compound, space group, system, method, remark, result, observed
GaAlO3, "Cm, #8", -0.5% isotropic strain within the (001) plane, SevenNet-l3i5 (machine-learned potential), -, volume 10 A^3/atom, -
TiTaN2, "P3m1, #156", -, PBE, doubtful: it includes the strain energy of another functional's geometry, E_f -1.0 eV per atom, -
FeCuBC, "Amm2, #38", -, PET-OMat-S (machine-learned potential), not the ground state, lowest zone-centre optic mode frequency (negative when imaginary) 172.2 1/cm, -
ordered In0.25Ga0.75Te0.375Se0.625, "P3m1, #156", -, r2SCAN+D3(BJ), -, unit-cell edge length a 3.945 angstrom; lattice constant c 33.19 angstrom; calculated density 5.293 g/cc; mean nearest-neighbour distance 2.532 angstrom; shortest Se–neighbor distance in the first coordination shell 2.516 angstrom; maximum first-shell Se–neighbour separation r_max 2.628 angstrom, -
rock salt ZrN, -, "+3% biaxial strain in (001), no Poisson relaxation", LDA, -, lowest zone-centre optic mode frequency (negative when imaginary) 431.5 1/cm, -
Cs2SnI6, Fm-3m, -1.5% uniaxial strain along [111], PBE, -, volume 48 A^3/atom, "unstrained Cs2SnI6 (Fm-3m): volume 43.67 Å³/atom (293 K, diffraction)"
wurtzite AlSb, -, -1.2% isotropic strain within the (0001) plane, PBE, doubtful, one-third of the trace of the high-frequency dielectric tensor 11.65; polarization-averaged long-wavelength refractive index 3.413, "unstrained AlSb (cubic, F-43m): electronic permittivity 9.88, refractive index 3.3 (at 1058 nm)"
VReO3F2, Cmcm, -, PBE+U, -, unit-cell edge length a 3.613 angstrom; lattice parameter b 10.29 angstrom; lattice constant c 10.12 angstrom, -